Computed values

| Compound | Space group | Case | measured | Theory | Remark | Result |
|---|---|---|---|---|---|---|
| AuCu3-type YSn3 | Pm-3m | -2.4% uniaxial strain along [111] | - | PBEsol | - | lowest zone-center optical phonon frequency (negative if imaginary) 75.88 cm-1 |
| CdHgSTe | No. 156 | - | - | r²SCAN+SOC | - | lowest zone-center optical phonon frequency (negative if imaginary) 20.39 cm-1 |
| ZrSiC₂ | No. 186 | - | - | MACE-MPA-0 (machine-learned potential) | - | lowest zone-center optical phonon frequency (negative if imaginary) -55.17 cm-1 |
| CdTeMoO₆ | No. 113 | -1.2% biaxial strain in the (001) plane | unstrained CdTeMoO6 (P-421m): size of the birefringence = 0.2219 (at 1546.7 nm, optically negative, ordinary less extraordinary index) | PBE+D3(BJ) | - | lowest zone-center optical phonon frequency (negative if imaginary) 44.70 cm-1; direction-averaged optical dielectric constant 4.915; directionally averaged long-wavelength refractive index 2.217; Δn (n_e − n_o) -0.242 |
| LiInPI | R3m | - | - | PET-OMat-S (machine-learned potential) | - | lowest zone-center optical phonon frequency (negative if imaginary) -25.22 cm-1 |
| SnGeO₄ | No. 65 | +1% biaxial strain in the (001) plane | - | PBEsol | - | lowest zone-center optical phonon frequency (negative if imaginary) 122.5 cm-1 |
| rock-salt titanium nitride | No. 225 | -1% biaxial strain in the (001) plane | - | PET-MAD-S 1.6 (machine-learned potential) | - | lowest zone-center optical phonon frequency (negative if imaginary) 529.5 cm-1 |
| Rh3Cu | Pmmm | - | - | AM05 | - | lowest zone-center optical phonon frequency (negative if imaginary) 135.2 cm-1 |
| magnesium phosphide (Mg₃P₂) | No. 164 | - | - | PBE | - | lowest zone-center optical phonon frequency (negative if imaginary) 167.2 cm-1 |
| alpha-titanium | No. 194 | - | - | PBEsol | - | lowest zone-center optical phonon frequency (negative if imaginary) 128.7 cm-1 |
| hcp silver | No. 194 | +1.5% biaxial strain in the (0001) plane | - | EAM (force field) | - | lowest zone-center optical phonon frequency (negative if imaginary) 81.22 cm-1 |
| L12 Pd₃Au | - | - | - | revPBE | - | lowest zone-center optical phonon frequency (negative if imaginary) 109.0 cm-1 |
| Ti₂PdCoSi₄ | No. 6 | - | - | MACE-MPA-0 (machine-learned potential) | - | lowest zone-center optical phonon frequency (negative if imaginary) 112.3 cm-1 |
| W₂PtNi | No. 47 | +1.5% biaxial strain in the (001) plane | - | r2SCAN | - | lowest zone-center optical phonon frequency (negative if imaginary) 72.40 cm-1 |
| YNb | No. 8 | - | - | MACE-MPA-0 (machine-learned potential) | doubtful: it relaxed to a cell whose proportions differ from the given one's by over 8% | lowest zone-center optical phonon frequency (negative if imaginary) 35.74 cm-1 |
| InHF2 | P4/mmm | -1.5% biaxial strain in the (001) plane | - | PBE | - | lowest zone-center optical phonon frequency (negative if imaginary) -55.91 cm-1; direction-averaged optical dielectric constant 2.753 |
| PbTe | - | sheet | - | GFN1-xTB (tight binding) | - | lowest zone-center optical phonon frequency (negative if imaginary) 38.37 cm-1 |
| 2H-silicon carbide | - | - | - | r2SCAN | - | lowest zone-center optical phonon frequency (negative if imaginary) 270.8 cm-1 |
| Cd₃ZnS₄ | No. 215 | +1.5% shear strain between [001] and [110] | - | PBEsol | - | lowest zone-center optical phonon frequency (negative if imaginary) 53.21 cm-1 |
| SnPbSi₆ | No. 111 | - | - | LDA | - | lowest zone-center optical phonon frequency (negative if imaginary) 55.15 cm-1 |
| CsS₂ | No. 139 | - | - | LDA | - | lowest zone-center optical phonon frequency (negative if imaginary) 117.1 cm-1 |
| CaMg₂Bi₂ | No. 164 | +1.5% uniaxial strain along [0001] | - | PBEsol | - | lowest zone-center optical phonon frequency (negative if imaginary) 56.51 cm-1 |
| InGaAlSb3 | Imm2 | -1% biaxial strain in the (100) plane | - | PET-OMat-S (machine-learned potential) | - | lowest zone-center optical phonon frequency (negative if imaginary) 43.10 cm-1 |
| WIr | P4/mmm | - | - | RPBE | - | lowest zone-center optical phonon frequency (negative if imaginary) 111.5 cm-1 |
| HgMgSeTe | Pmm2 | on the lattice of HgCdSeTe | - | PBE | - | lowest zone-center optical phonon frequency (negative if imaginary) 29.26 cm-1 |
| NbTaC₂ | No. 123 | - | - | PBE | - | lowest zone-center optical phonon frequency (negative if imaginary) 176.3 cm-1 |
| rock-salt ScN | Fm-3m | +2.4% uniaxial strain along [110], other dimensions held | - | PBEsol | - | lowest zone-center optical phonon frequency (negative if imaginary) 260.5 cm-1 |
| WS2 | - | sheet, +1% uniaxial strain along a shortest lattice vector, other dimensions held | - | MACE-MPA-0 (machine-learned potential) | - | lowest zone-center optical phonon frequency (negative if imaginary) 259.7 cm-1 |
| SnGeS₂ | No. 123 | - | - | PBEsol | - | lowest zone-center optical phonon frequency (negative if imaginary) -138.6 cm-1 |
| NbMoCN | No. 156 | - | - | PET-MAD-S 1.6 (machine-learned potential) | - | lowest zone-center optical phonon frequency (negative if imaginary) 153.6 cm-1 |
| SiGe | No. 44 | -2.25% biaxial strain in the (100) plane | - | PET-OMAD-S (machine-learned potential) | - | lowest zone-center optical phonon frequency (negative if imaginary) 91.56 cm-1 |
| AgCuAl₃ | No. 156 | - | - | PET-OMat-S (machine-learned potential) | - | lowest zone-center optical phonon frequency (negative if imaginary) 86.72 cm-1 |